Simulation summary

Crystal & Space group & Method & K_0 [GPa] & measured \\
\hline
Ba4Po3Te & Pm-3m & HSE06 & 28 & - \\
BiSbSSe2 & P3m1, trigonal & rVV10 & 36 & - \\
LaAuCdSb2 & P3m1 & PET-MAD-S 1.6 (machine-learned potential) & 50 & - \\
Ag2GaBTe4 & I-4, tetragonal & r2SCAN & 53 & - \\
cesium rubidium tin oxide CsRbSn2O3 & R-3m, rhombohedral & SevenNet-l3i5 (machine-learned potential) & 23 & - \\
In2Al2As3Bi & Pmm2, orthorhombic & PET-OMat-S (machine-learned potential) & 50 & - \\
half-Heusler titanium nickel tin & F-43m, cubic & PBEsol & 138 & bulk modulus = 124.9 GPa \\
CoIrGe2Si2 & R-3m, rhombohedral & PET-OMat-S (machine-learned potential) & 143 & - \\
intermetallic Ir2Ru & Immm, orthorhombic & PBEsol & 379 & - \\
rubidium lithium arsenide RbLi2As & R-3m, rhombohedral & PBEsol & 21 & - \\
Cd4SnSe3Te2 & R3m, rhombohedral & PET-OMAD-S (machine-learned potential) & 57 & - \\
intermetallic YPd5Sn & P4/mmm, tetragonal & PBEsol & 143 & - \\
lithium copper selenide LiCuSe & F-43m, cubic & PET-OMat-S (machine-learned potential) & 67 & - \\
CaMg2P2O8 & P-3 & WC & 90 & - \\
Mg2CuGaSe4 & I-42m & PBEsol & 57 & - \\
SiTe2 & I-42d & r2SCAN & 18 & - \\